First-principles data

Within r2SCAN meta-GGA, In2AlAsSb2 (P3m1) is found to have an electronic DOS in a window of about ±0.2 eV centered on the Fermi energy of 0.023 states/eV per atom.
TaZrMo4 (F-43m) (pressure: 10 GPa) was studied in GGA-PBEsol, where its atomic volume equals 16.5 Å³/atom.
Within PBE+D3(BJ), Li4BaN2 (I41/amd) is found to have an atomic volume of 14.7 Å³/atom.
Within r2SCAN meta-GGA, BaTiGe (P4/nmm) (-0.8% biaxial strain in the (001) plane) is found to have a lattice parameter along the a axis of 4.269 Å, a c lattice constant of 10.64 Å, a density of 4.417 g/cm^3, a nearest-neighbor distance averaged over all atoms of 2.889 Å, a shortest bond length from Ti to its first coordination sphere of 2.613 Å and a largest Ti–ligand distance in the first coordination shell of 2.613 Å.
Within GGA-PBE, K2NiF4-type strontium orthostannate (I4/mmm) ((001) plane strained biaxially by -1.5%) is found to have a lattice parameter along the a axis of 4.058 Å, a c lattice constant of 12.78 Å, a density of 5.648 g/cm^3, a nearest-neighbor distance averaged over all atoms of 2.158 Å, a shortest bond length from O to its first coordination sphere of 2.029 Å and a largest O–ligand distance in the first coordination shell of 2.100 Å. In experiments on unstrained Sr2SnO4 (K2MgF4 type, I4/mmm), a = 4.037, c = 12.53 Å.
Within PET-OMat-S (machine-learned potential), Ga3PAs2 (Cm) (Imm2 configuration) is found to have an atomic volume of 22.8 Å³/atom.
BaHgGeSe4 (Ama2) (+1.8% shear, axes [001] and [010]) was studied in LAK, where its harmonic average of the effective mass of holes over crystal directions equals 0.803 m_0.
Within RPBE+U, LaGd3S6 (P3m1) is found to have a harmonic average of the effective mass of holes over crystal directions of 0.421 m_0 and a maximum spin magnetic moment on a single atom of 6.855 μB.
Within r2SCAN meta-GGA, ordered IrPtGe0.5Si1.5 (Pm) (ε_biax = +2% in the (001) plane, all other strains zero) is found to have an electronic DOS in a window of about ±0.2 eV centered on the Fermi energy of 0.141 states/eV per atom, an energy difference ΔE with respect to the unstrained lattice of 16.29 meV/atom and an avg. in-plane stress (+ = tension) of 8.340 GPa.
Within DFT-LDA, cubic perovskite cesium calcium fluoride (Pm-3m) is found to have a lowest ω_opt(Γ) (< 0 if imaginary) of 95.61 cm^-1.
LuScAuGa (F-43m) was studied in PET-OMat-S (machine-learned potential), where its polycrystalline longitudinal sound velocity equals 3.541 km/s, its shear sound speed (polycrystalline) equals 1.699 km/s and its Debye temperature from elastic wave velocities equals 206.7 K.
Within r2SCAN meta-GGA, NaPt4Sb2 (R-3m) is found to have a lattice parameter along the a axis of 4.466 Å, a c lattice constant of 24.29 Å, a density of 12.43 g/cm^3 and a nearest-neighbor distance averaged over all atoms of 2.703 Å.
NaLaTi2O6 (sodium lanthanum titanate) (P4/mmm) was studied in PBEsol+U (remark: doubtful), where its average electron effective mass equals 0.70 m_0.
CdCuO2 (P4/mmm) was studied in GGA-PBE, where its formation energy per atom equals -0.59 eV per atom.
Within GGA-PBE, Li3Bi (lithium bismuthide) (P63/mmc) (-1.6% [0001] uniaxial strain) is found to have an atomic volume of 20.8 Å³/atom.
MgCuPBr (R3m) was studied in PBE+D3(BJ), where its calculated E_gap equals 0.00 eV.
Within GGA-PBE, LiNbO3 (lithium niobate) (C2/c) is found to have an atomic volume of 12.4 Å³/atom. In the lab, LiNbO3 (R3c) shows a volume of 10.55 Å³/atom (diffraction).
Within PET-OMAD-S (machine-learned potential), ordered GeS1.75Se0.25 (R3m) is found to have a bulk modulus B_0 of 56 GPa.
Within rSCAN, ordered In0.5Ga0.5S0.125Se0.875 (P3m1) ((0001) plane strained biaxially by -0.75%) is found to have a calculated E_gap of 1.07 eV.
Within r2SCAN meta-GGA, Ag11CuSn4 (Fmm2) ((010) plane strained biaxially by -1.5%) is found to have a lattice parameter along the a axis of 9.407 Å, a unit-cell edge length b of 12.12 Å, a c lattice constant of 10.25 Å, a density of 9.811 g/cm^3, a nearest-neighbor distance averaged over all atoms of 2.876 Å and a shortest bond length from Ag to its first coordination sphere of 2.865 Å.
NaCrSn2O6 (C2/c) was studied in PBE+U, where its formation energy per atom equals -2.06 eV per atom.
Within GGA-PBE, Zn2SbBr (P3m1) is found to have an electronic DOS in a window of about ±0.2 eV centered on the Fermi energy of 0.152 states/eV per atom.
ordered CsSnBr1.5I1.5 (Pmmm) ((001) plane strained biaxially by -1.5%) was studied in HSE06@PBE, where its calculated minimum direct band gap equals 0.698 eV. Experimentally, unstrained CsSnBr1.5I1.5 (alloy, Pm-3m) has a band gap of 1.56 eV (diffuse reflectance).
Within r2SCAN meta-GGA, Ag2PtGa (F-43m) is found to have an electronic DOS in a window of about ±0.2 eV centered on the Fermi energy of 0.312 states/eV per atom and an avg. Fermi velocity v_F of 11.05 10⁵ m/s.